* Ba2TiSnO6 [Pmm2, orthorhombic]: GGA-PBE a-axis length 4.101 Å, b-axis lattice constant 8.153 Å, c-axis lattice parameter 4.179 Å, theoretical density 6.384 g/cc, ⟨d_NN⟩ 2.153 Å
* HZO [Cmmm, orthorhombic]: vdW-DF-cx calculated energy band gap 3.53 eV
* MgZnO2 [R-3m, rhombohedral], +2% biaxial strain in the (0001) plane: GGA-PBEsol a-axis length 3.067 Å, c-axis lattice parameter 14.43 Å, theoretical density 5.154 g/cc, ⟨d_NN⟩ 2.134 Å, minimum first-shell distance around Mg 2.127 Å, maximum first-shell bond length around magnesium 2.127 Å
* B2NAs [P-3m1, trigonal], on the lattice of B2NP: rVV10 mean density of states in a window of roughly ±0.2 eV centred on E_F 0.239 states/eV per atom
* YGaSc2Al2N6 [C2, monoclinic], at 4 GPa: GGA-PBE electron band mass 0.41 m_0
* WMo3Se8 [P-6m2], +0.5% biaxial strain in the (0001) plane: GFN1-xTB (tight binding) (remark: doubtful: it relaxed to a cell whose proportions differ from the given one's by over 8%) strain energy 0.497 meV/atom, half-trace of the in-plane stress tensor (compression negative) 0.800 GPa
* Y2O2Se [P-3m1], +2% uniaxial strain along [0001]: GGA-PBEsol electron band mass 0.61 m_0
* CoCuAl [Imma, orthorhombic]: EAM (force field) lowest ω_opt(Γ) (< 0 if imaginary) 11.22 cm^-1
* LaSbTe [P4/nmm, tetragonal], +1.6% biaxial strain in the (110) plane, other dimensions held: GGA-PBE ⟨d_NN⟩ 3.218 Å, minimum first-shell distance around Te 3.262 Å, maximum first-shell bond length around tellurium 3.441 Å
* Pd2Pt2GeSi [P-6m2]: GGA-PBEsol ΔH_f -0.38 eV atom⁻¹
* Eu2Zn5Si3 [P4mm]: PBE+U a-axis length 4.232 Å, c-axis lattice parameter 10.63 Å
* bütschliite K2CaC2O6, -1.5% biaxial strain in the (0001) plane: PBE+D3 (remark: doubtful) directionally averaged hole effective mass (harmonic mean) 2.219 m_0
* SnSi2Ge3 [Imm2, orthorhombic], -0.5% uniaxial strain along [001]: GFN1-xTB (tight binding) lowest ω_opt(Γ) (< 0 if imaginary) 51.41 cm^-1
* MoSSe [P3m1, trigonal]: GGA-PBE (remark: doubtful: it includes the strain energy of another functional's geometry) ΔH_f -0.76 eV atom⁻¹
* orthorhombic BTO, +2.4% biaxial strain in the (001) plane: PBE0 calculated E_g (direct) 4.746 eV [experiment: unstrained BaTiO3 (tetragonal, P4mm): smallest direct gap 3.13 eV (single crystal, 298 K, from k^2 extrapolation, optical absorption edge)]
* NiAuSi4 [P4/mmm, tetragonal], at 1.5 GPa: r²SCAN (remark: doubtful) mean density of states in a window of roughly ±0.2 eV centred on E_F 0.347 states/eV per atom
* Rb2MnS2 [Ibam, orthorhombic]: PBE0 (remark: not the ground state) largest atomic spin magnetic moment 4.309 μ_B
* yttrium tantalate [P21, monoclinic], +3.38% shear strain between [001] and [010]: mBJ (remark: doubtful) directionally averaged hole effective mass (harmonic mean) 2.181 m_0
* Ge3SSeTe [P3m1, trigonal]: GGA-PBEsol lowest ω_opt(Γ) (< 0 if imaginary) 53.05 cm^-1
* PtNiCu2Al4 [Pmmm]: GGA-PBE (remark: doubtful: it includes the strain energy of another functional's geometry) ΔH_f -0.49 eV atom⁻¹
* VCuI2F [C2/m], at 3 GPa: WC (remark: doubtful: differences from other cells or methods may come from unequal k-meshes, smearings or other settings) largest atomic spin magnetic moment 2.466 μ_B
* TaWS4, 2D slab, +0.75% uniaxial strain in its plane, at right angles to a shortest lattice vector: GGA-PBE WF 5.82 eV
* h-boron nitride [P63/mmc, hexagonal]: GW (G₀W₀@PBE) calculated E_g (direct) 4.956 eV [experiment: BN (hexagonal (h-BN), P63/mmc): smallest direct gap 6.4 eV (film, 300 K, photocurrent spectroscopy)]
* In2GaAs2P5 [R3m, rhombohedral]: HSE calculated energy band gap 0.00 eV